Computed values

[SevenNet-l3i5 (machine-learned potential)] tetragonal BaSrZrS4 (#107) (remark: without LO-TO splitting): ω_max(Γ) = 348 cm⁻¹
[MACE-MPA-0 (machine-learned potential)] rhombohedral Sc2BiS (#166) (remark: without LO-TO splitting): ω_max(Γ) = 280 cm⁻¹
[PET-OMat-S (machine-learned potential)] Fe2NiPb (P4/mmm) (remark: without LO-TO splitting): ω_max(Γ) = 221 cm⁻¹
[PET-MAD-S 1.6 (machine-learned potential)] monoclinic Pt2SbN3 (#4) (remark: doubtful: it relaxed to a cell whose proportions differ from the given one's by over 8%; without LO-TO splitting): ω_max(Γ) = 1963 cm⁻¹
[PET-OMat-S (machine-learned potential)] tetragonal Na3GaI4 (#139) (remark: without LO-TO splitting): ω_max(Γ) = 120 cm⁻¹
[PBEsol] InAg2Sn4 (C2/m) (remark: without LO-TO splitting): ω_max(Γ) = 138 cm⁻¹
[rVV10] monoclinic C6Cl4O2 (#14) (remark: without LO-TO splitting): ω_max(Γ) = 1631 cm⁻¹; vs measured: highest zone-centre phonon 1690 cm⁻¹ (powder, FTIR absorption)
[r2SCAN] trigonal Ca2MnS3 (#164) (remark: not the ground state; without LO-TO splitting): ω_max(Γ) = 328 cm⁻¹
[PET-OMAD-S (machine-learned potential)] monoclinic InZnBi (#8) (remark: without LO-TO splitting): ω_max(Γ) = 178 cm⁻¹
[MACE-MPA-0 (machine-learned potential)] orthorhombic ordered SnS0.2Te0.8 (#44) (remark: without LO-TO splitting): ω_max(Γ) = 172 cm⁻¹
[r2SCAN] tetragonal SrCu2Ga2 (#129) (remark: without LO-TO splitting): ω_max(Γ) = 204 cm⁻¹
[PBEsol] tetragonal Zn2ScPd3 (#123) (remark: without LO-TO splitting): ω_max(Γ) = 263 cm⁻¹
[PET-MAD-S 1.6 (machine-learned potential)] In2GaP3 (Immm) (remark: without LO-TO splitting): ω_max(Γ) = 276 cm⁻¹
[SevenNet-0 (machine-learned potential)] rhombohedral ordered Ga1.25Al0.75NSb (#160) (remark: without LO-TO splitting): ω_max(Γ) = 572 cm⁻¹
[PET-OMat-S (machine-learned potential)] tetragonal Sr2Ti2Sb2OF2 (#139), (001) plane strained biaxially by +1.5% (remark: without LO-TO splitting): ω_max(Γ) = 417 cm⁻¹
[PBEsol] CuVF6 (R-3) (remark: doubtful: two programs disagree under PBEsol; without LO-TO splitting): ω_max(Γ) = 596 cm⁻¹